DFT results

Compound  Symmetry  System  experiment  Functional  Remark  Result
Hg3Sb  Pmmm  at 4 GPa  -  DFT-PBEsol  -  mass per unit volume 13.14 g/cm3; ΔV/V -6.433 %
tetragonal Ni<sub>3</sub>Co<sub>3</sub>FePd  #99  -  -  PET-OMat-S (machine-learned potential)  -  incompressibility 183 GPa
rhombohedral Mn<sub>3</sub>PO<sub>7</sub>  #160  -  -  DFT-r2SCAN  -  wavenumber of the lowest-lying optical phonon at the Brillouin zone centre (negative if imaginary) -90.26 1/cm
trigonal Ta<sub>2</sub>VC<sub>3</sub>  #164  -  -  MACE-MPA-0 (machine-learned potential)  -  V/N 10.5 A^3/atom
WMoSiN  Pmm2  -  -  DFT-PBE  -  wavenumber of the lowest-lying optical phonon at the Brillouin zone centre (negative if imaginary) 128.8 1/cm
rhombohedral magnesium germanium nitride  #160  under biaxial strain of +0.75% in the (0001) plane  MgGeN2 (Pna21): band gap = 4.28 eV (film, optical transmittance)  HSE06@PBE  -  calculated band gap 1.38 eV
Bh PtCo  -  cell parameters taken from CoAg  PtCo (P4/mmm): ordered moment = 1.7 μB (for Co, on a powder)  DFT-PBEsol  -  D(E) averaged from about 0.2 eV below to about 0.2 eV above E<sub>F</sub> 1.050 states/eV per atom; average band velocity magnitude at E<sub>F</sub> 3.759 10⁵ m/s; spin polarization around the Fermi energy -64.36 %; largest local magnetic moment (spin contribution) 1.986 μ_B
ZrSe2  -  sheet, +6% uniaxial strain in its plane, at right angles to a shortest lattice vector, other dimensions held  -  HSE06@PBE  -  ionization potential 6.03 eV
SrSnN2  P4/nmm  -  -  MACE-MPA-0 (machine-learned potential)  -  V/N 16.9 A^3/atom
tetragonal FeCdTe<sub>2</sub>  #115  under biaxial strain of +3% in the (001) plane  -  DFT-PBEsol  -  largest local magnetic moment (spin contribution) 3.152 μ_B
fct iron platinum  -  -  net moment = 1.7 μB/atom  DFT-PBEsol  -  magnetization M 1.60 μ_B/atom
monoclinic ordered Mg<sub>0.375</sub>Zn<sub>0.625</sub>O  #8  uniaxially strained by -1.5% along [100], zero transverse strain  -  DFT-PBEsol  -  average nearest-neighbor distance 1.962 angstrom; minimum first-shell coordination distance d<sub>min</sub> of O 1.952 angstrom; longest O bond length in the first coordination shell 1.988 angstrom
FeB-type YNi  Pnma  -  a = 7.12 Å (single crystal, single-crystal rotation and Weissenberg X-ray photographs, on the paper's own axes)  DFT-PBEsol  -  cell parameter a 7.044 angstrom; cell parameter along the b axis 4.068 angstrom; length of lattice vector c 5.393 angstrom; mass per unit volume 6.343 g/cm3; average nearest-neighbor distance 2.655 angstrom; d<sub>min</sub>(Ni–any atom) 2.478 angstrom
NaCdHBr2  Pmmm  -  -  PBEsol+D3(BJ)  -  V/N 21.1 A^3/atom
Sc2PbSnO6  R-3  -  -  DFT-PBE  -  wavenumber of the lowest-lying optical phonon at the Brillouin zone centre (negative if imaginary) 53.63 1/cm; orientationally averaged electronic relative permittivity ε<sub>r</sub>,∞ 4.914; direction-averaged n(0) 2.217; signed birefringence (n<sub>ε</sub> − n<sub>ω</sub>) -0.190
hexagonal silicon carbide  #194  -  -  SCAN  -  D(E) averaged from about 0.2 eV below to about 0.2 eV above E<sub>F</sub> 0.100 states/eV per atom
BiSbTe<sub>3</sub>  -  two-dimensional (2D) nanosheet  -  LAK  doubtful  EA 4.16 eV
Pt<sub>2</sub>TiS<sub>2</sub>Se<sub>4</sub>  -  two-dimensional (2D) nanosheet, -2% uniaxial strain along the shortest lattice vector  -  SCAN  doubtful  EA 4.88 eV
orthorhombic NiPdPtFe  #47  +1% uniaxial strain parallel to [010]  -  WC  -  D(E) averaged from about 0.2 eV below to about 0.2 eV above E<sub>F</sub> 0.865 states/eV per atom; average band velocity magnitude at E<sub>F</sub> 3.147 10⁵ m/s; spin polarization around the Fermi energy -53.16 %; largest local magnetic moment (spin contribution) 3.151 μ_B
tetragonal Cu<sub>2</sub>Sc  #139  -  -  MACE-MPA-0 (machine-learned potential)  -  V/N 15.2 A^3/atom
cubic indium nitride  -  -  InN (wurtzite, P63mc): bulk modulus = 139 GPa (X-ray)  DFT-r2SCAN  -  incompressibility 139 GPa
trigonal ordered Al<sub>0.5</sub>Ga<sub>0.5</sub>N  #156  -1.5% uniaxial strain parallel to [1-100]  -  DFT-PBE  -  calculated band gap 2.65 eV
Eu2SeTe  R-3m  +1.6% biaxial strain in the (0001) plane  -  DFT-PBEsol  -  calculated band gap 0.00 eV
wurtzite SiGe  P63mc  -  -  revTPSS  -  enthalpy of formation 0.04 eV per atom
monoclinic Co<sub>2</sub>IrTiSi<sub>4</sub>  #6  at p = 8 GPa  -  SCAN  -  D(E) averaged from about 0.2 eV below to about 0.2 eV above E<sub>F</sub> 0.625 states/eV per atom
hexagonal Zn<sub>2</sub>CdO<sub>3</sub>  #186  +2.4% uniaxial strain parallel to [0001]  -  PET-OMAD-S (machine-learned potential)  -  V/N 13.2 A^3/atom
beta-quartz germanium dioxide  #180  -  GeO2 (P42/mnm): volume = 9.26 Å³/atom (diffraction)  rigid-ion Morse (force field)  -  V/N 17.1 A^3/atom
trigonal Ge<sub>3</sub>C<sub>2</sub>S<sub>2</sub>  #143  under biaxial strain of +3% in the (0001) plane  -  DFT-PBEsol  -  V/N 19.9 A^3/atom
tetragonal ordered Ge<sub>0.75</sub>Si<sub>0.25</sub>  #115  [100], [001] shear strain component = +4.5%  -  DFT-PBEsol  -  total energy per atom referenced to zero strain 8.832 meV per atom; σ<sub>shear</sub> 2.786 GPa
rhombohedral GaInO<sub>3</sub>  #161  -  -  DFT-PBEsol  -  hole effective mass (harmonic mean over directions) 1.506 m_0
monoclinic ordered GaTe<sub>0.25</sub>Se<sub>0.5</sub>S<sub>0.25</sub>  #8  under biaxial strain of -1.2% in the (001) plane  -  DFT (LDA)  doubtful: the gap is so narrow that the bands may be crossed or inverted  calculated direct gap E<sub>g</sub>,dir 0.709 eV
CdMgC2S6  R-3  -0.5% biaxial strain in the (0001) plane  -  DFT-r2SCAN  -  out-of-plane strain ε<sub>⊥</sub> for the (0001) orientation 0.599 %